DFT results

Bi2Sb2Se3Te3 (P-1), P substituting for Se (3-fold site), 1 in 9 by DFT (PBEsol) => substitution energy 1.22 eV
Fe3Ni2(0001) slab (R-3m), slab thickness = 4.1 Å by EAM (force field) => surface energy 1.97 J/m2
ordered Zr0.5Ti0.5O2, (100) slab, thickness ≈ 8 Å, S substituted for the outermost O by HSE06 hybrid DFT => electron affinity 3.99 eV
Bi6Se2STe6, freestanding sheet by revPBE+D3(BJ) => electron affinity 4.33 eV
vanadium disilicide (VSi2), (001) slab, thickness ≈ 10 Å, Ta substituted for the outermost V by rVV10 => work function 4.06 eV
K2TaSbO6 (P4/mmm) by SevenNet-l3i5 (machine-learned potential) => volume 13.0 Å³/atom
hafnium oxide (HfO2) (Pca21), (100) surface, slab thickness = 7.8 Å by HSE06@PBE => ionization energy 8.44 eV
Al3BP4 (Cm) by DFT (PBE) => volume 18.5 Å³/atom
orthorhombic zinc germanium nitride(100) slab, slab thickness = 10.9 Å by DFT (PBEsol) => electron affinity 4.42 eV
α-molybdenum diboride (P6/mmm), oxygen atom occupying a boron lattice site (O_{B}), on 1 of 16 sublattice sites by r2SCAN meta-GGA => density of states within about 0.4 eV of the Fermi level 0.436 states/eV per atom
α-aluminum by DFT (PBEsol) => density of states within about 0.4 eV of the Fermi level 0.423 states/eV per atom, Drude plasma energy (mean over directions) 12.48 eV, resistivity times mean free path, ρλ (mean over directions) 4.993 10⁻¹⁶ Ω m²; vs experimental value: plasma energy 15.2 eV (from fit of measured dielectric function to free-electron model, optical), product of resistivity and mean free path 7.6 10⁻¹⁶ Ω m² (single crystal, by Fuchs' model, residual resistivity against thickness)
Rb2CaHfSe4(010) slab (C2/m), slab thickness = 8.1 Å by DFT (PBEsol) => mean distance to the nearest neighbour 2.795 Å, distance between the film's outermost nuclei 6.716 Å, shortest distance between two atoms 2.490 Å